First-principles data

Calculations on the point defect Ga_Sn in Ba2GeSnZn2 in P-6m2, no. 187 (1 out of 4) with r²SCAN (remark: doubtful: the average over energy may be far from the value at the Fermi level itself, and can even change the other way) yield a density of states within about 0.4 eV of the Fermi energy of 0.344 states/eV per atom.

Calculations on the point defect V_Ta× in Hf3N4Ta in Pmm2, no. 25 (supercell size: 32 atoms) with HSE yield a density of states within about 0.4 eV of the Fermi energy of 0.220 states/eV per atom.

With GGA-PBEsol, we obtain for the point defect C_N in CaLa2NSn in P2/m, no. 10 (1 out of 6) a density of states within about 0.4 eV of the Fermi energy of 0.436 states/eV per atom.

With GGA-PBEsol, we obtain for O6V2W in P42/mnm, no. 136 a density of states within about 0.4 eV of the Fermi energy of 0.571 states/eV per atom, a spin polarization P close to the Fermi level of 42.51 % and a maximum atom-resolved spin moment of 1.233 μ_B. Measurements on it find an ordered moment of 0.9 μB (for V, neutron powder diffraction).

With r2SCAN+rVV10, we obtain for the point defect Vac_Ti× (site 1 of 4) in Si6Ti9V in P312, no. 149 (supercell size: 32 atoms) a density of states within about 0.4 eV of the Fermi energy of 0.620 states/eV per atom, a spin polarization P close to the Fermi level of -1.16 %, a total spin magnetic moment of the cell of 1.898 μ_B and a maximum atom-resolved spin moment of 0.487 μ_B.

Calculations on IrMgSc2 in Fm-3m, no. 225 with HSE yield a density of states within about 0.4 eV of the Fermi energy of 0.556 states/eV per atom.

With vdW-DF2, we obtain for Ir6Ti6YZr5 in P-1, no. 2 (dopants on nearby sites) a density of states within about 0.4 eV of the Fermi energy of 0.846 states/eV per atom.

With HSE, we obtain for a neutral Rh vacancy (14-fold site) in YRh4Ga2Al in R-3m (32-atom cell) a density of states within about 0.4 eV of the Fermi energy of 0.265 states/eV per atom.